At the r2SCAN+rVV10 level, In4Bi3 (space group R-3) shows a shortest In–Bi bond length of 3.11 Å. At the r2SCAN level, TaVMn (space group Imma) shows a single-crystal elastic constant C11 of 329 GPa, a single-crystal elastic constant C12 of 105 GPa, a single-crystal elastic constant C13 of 153 GPa, a single-crystal elastic constant C22 of 361 GPa, a single-crystal elastic constant C23 of 95.1 GPa and a single-crystal elastic constant C33 of 308 GPa. According to r2SCAN+rVV10, InAsSe3 (space group C2/m) has a single-crystal elastic constant C46 of 6.2 GPa. At the r2SCAN level, La5Sn3O (space group P6_3/mcm) shows a mean Bader charge on lanthanum atoms of 1.37 e, a mean Bader charge on tin atoms of -1.81 e and a mean Bader charge on oxygen atoms of -1.44 e. According to r2SCAN, Hf2Ir3Si (space group R-3m) has a Bader volume averaged over Hf sites of 13.0 Å^3, a Bader volume averaged over Ir sites of 19.7 Å^3 and a Bader volume averaged over Si sites of 10.5 Å^3. At the r2SCAN level, ScTiIrO6 (space group P-31c) shows a mean Bader charge on scandium atoms of 2.18 e, a mean Bader charge on titanium atoms of 2.34 e, a mean Bader charge on iridium atoms of 2.02 e and a mean Bader charge on oxygen atoms of -1.09 e. According to r2SCAN, K3UO2F5 (space group I41/a) has a volume of 17.1 Å^3/atom. Measurements on it find a volume of 17.32 Å³/atom (diffraction). At the r2SCAN level, LaAuSn (space group P6_3/mmc) shows an absorptive part of the interband relative permittivity at 3 eV of 9.8 and an absorptive part of the interband relative permittivity at 5 eV of 8.9. According to r2SCAN, IrAu2Zn8 (space group Immm) has an absorptive part of the interband relative permittivity at 0.5 eV of 84, an absorptive part of the interband relative permittivity at 0.75 eV of 54, an absorptive part of the interband relative permittivity at 1 eV of 40, an absorptive part of the interband relative permittivity at 1.25 eV of 31, an absorptive part of the interband relative permittivity at 1.5 eV of 24 and an absorptive part of the interband relative permittivity at 2 eV of 16. According to r2SCAN+rVV10, RbAg2BrCl2 (space group P2_1/m) has a formation energy of -1.09 eV/atom. At the r2SCAN level, Na3PdCr2Se6 (space group C2/m) shows a hole effective density of states (Nv) at 300 K of 5.1e+19 cm^-3, a separation of the two highest valence bands in the VBM spin channel of 0.93 eV and an energy separation between the spin-up and spin-down valence-band maxima of 0.52 eV. At the r2SCAN level, Mg5In5Sn2 (space group C2/m) shows a Bader volume averaged over Mg sites of 8.5 Å^3, a Bader volume averaged over In sites of 32.4 Å^3 and a Bader volume averaged over Sn sites of 39.8 Å^3. According to r2SCAN, BaCaPt2Ga4 (space group Amm2) has a barium electric field gradient (Vzz) of -9.93 ×10²¹ V/m², an EFG asymmetry parameter η at the Ba site of 0.81, a Ba quadrupolar coupling constant CQ (absolute value) of 56.6 MHz, a highest NQR transition frequency for Ba of 31.2 MHz, a calcium electric field gradient (Vzz) of -3.34 ×10²¹ V/m² and an EFG asymmetry parameter η at the Ca site of 0.89. At the r2SCAN level, YAc(AsO4)2 (space group I-4) shows a VB1–VB2 splitting of 0.00 eV. According to r2SCAN+U, Ba2CrWO6 (space group I4/mmm) has a separation of the two highest valence bands in the VBM spin channel of 1.07 eV. According to r2SCAN+U shifted to the HSE06 gap, BiScCr2O6 (space group R3) has a direct absorption edge (α = 1 μm⁻¹) of 3.76 eV, a theoretical excess of the optical onset over the energy gap of 0.06 eV, a direct absorption edge (α = 10 μm⁻¹) of 4.21 eV, a direct-transition absorption coefficient α(589 nm) of 0.00 per μm and a theoretical maximum power conversion efficiency of a 0.5 μm thick solar cell from direct absorption of 0.4 %. According to r2SCAN, Ag5Sb (space group Amm2) has a reflectance at 450 nm of 65 %, a reflectance at 550 nm of 71 %, a reflectance at 633 nm of 74 % and a reflectance at 650 nm of 73 %. According to r2SCAN+rVV10, C16H14CuIN2S3 (space group P-1) has an I quadrupolar coupling constant CQ (absolute value) of 442 MHz and a highest NQR transition frequency for I of 127 MHz. According to r2SCAN+U, MnNpO4 (space group Cmmm) has a 3d orbital population per Mn atom (occupied states) of 5.0, a manganese 3d band centre (filled states only, Fermi level at zero) of -3.55 eV, a 6d orbital population per Np atom (occupied states) of 1.6, a neptunium 6d band centre (filled states only, Fermi level at zero) of -4.71 eV, a 5f orbital population per Np atom (occupied states) of 3.6 and a neptunium 5f band centre (filled states only, Fermi level at zero) of -2.33 eV. According to r2SCAN, TaW (space group Imma) has an absorptive part of the interband relative permittivity at 0.5 eV of 26, an absorptive part of the interband relative permittivity at 0.75 eV of 34, an absorptive part of the interband relative permittivity at 1 eV of 41, an absorptive part of the interband relative permittivity at 1.25 eV of 33, an absorptive part of the interband relative permittivity at 1.5 eV of 26 and an absorptive part of the interband relative permittivity at 2 eV of 20. According to r2SCAN, Sc4MoRu5 (space group P4/mmm) has an absorptive part of the interband relative permittivity at 0.5 eV of 61, an absorptive part of the interband relative permittivity at 0.75 eV of 28, an absorptive part of the interband relative permittivity at 1 eV of 27, an absorptive part of the interband relative permittivity at 1.25 eV of 36, an absorptive part of the interband relative permittivity at 1.5 eV of 22 and an absorptive part of the interband relative permittivity at 2 eV of 21. At the r2SCAN level, hexagonal YPdAl (space group P-62m) shows a density ρ of 6.19 g/cm^3. At the r2SCAN level, EuNi4B (space group P6/mmm) shows a 2p orbital population per B atom (occupied states) of 2.6 and a boron 2p band centre (filled states only, Fermi level at zero) of -4.25 eV. At the HSE06 level, PdZrF6 (space group Fm-3m) shows a theoretical energy band gap of 4.53 eV.